At the DFT-PBEsol level, trigonal ordered ZnS0.5Te0.5 in P3m1 (remark: doubtful: the gap is so narrow that the bands may be inverted) shows an electron effective mass m* of 0.12 m0.
At the TASK level, orthorhombic Cd2Hg2SeTe3 in Pmm2 shows an electron effective mass m* of 0.06 m0.
According to DFT-PBEsol, orthorhombic CoVO3 (cobalt vanadium oxide) in Cmcm (remark: doubtful; without LO-TO splitting) has a highest-frequency Γ mode without LO–TO splitting of 914 cm⁻¹.
At the TM level, tetragonal Mg-Ir-Ga compound MgIr2Ga in P4/mmm (remark: doubtful) shows an average Fermi velocity of 8.908 10⁵ m/s.
At the DFT-PBEsol level, tetragonal Cu2InGaS4 (copper indium gallium sulfide) in I-4 (constrained to the Cu2InGaSe4 lattice) shows a minimum optical phonon frequency ω_min at the Γ point (imaginary modes negative) of 73.82 cm⁻¹, an average high-frequency dielectric constant of 6.149 and a static refractive index n(0) averaged over directions of 2.480.
According to DFT-PBEsol, Sr2Cu2CdO2S2 in I4/mmm (remark: without LO-TO splitting) has a highest-frequency Γ mode without LO–TO splitting of 640 cm⁻¹.
At the hybrid DFT (HSE06) level, orthorhombic LaBiAl2O6 (lanthanum bismuth aluminum oxide) in Imm2 (+3% strain applied along the [100] axis) shows a mean atomic volume of 11.1 Å3/atom.
In experiments on unstrained Na2PdC2 (P-3m1), the highest zone-centre phonon is 1862 cm⁻¹ (powder, Raman). According to DFT-PBEsol, trigonal Na2PdC2 (sodium palladium carbide) in P-3m1 (-1.2% strain applied along the [0001] axis) (remark: without LO-TO splitting) has a highest-frequency Γ mode without LO–TO splitting of 1880 cm⁻¹.